{"formula": "KN3", "sg": "R-3m", "case": "(11-20) surface, 10.3 Å film", "xc": "HSE06", "calculated E_gap [eV]": 4.71}
{"formula": "NaICl₂", "sg": "P6₃/mmc, hexagonal", "case": "(10-10) face, 15.2 Å thick film", "xc": "PBEsol", "calculated E_gap [eV]": 1.31}
{"formula": "Sn₂GeC", "sg": "C2/m, monoclinic", "xc": "PBEsol", "calculated E_gap [eV]": 0.00}
{"formula": "Ni3Sn", "sg": "P63/mmc", "case": "(10-10) surface, 13.6 Å film", "xc": "HSE06", "calculated E_gap [eV]": 0.00, "observed": "bulk Ni3Sn (P63/mmc): band gap = 0 eV (metallic, no gap)"}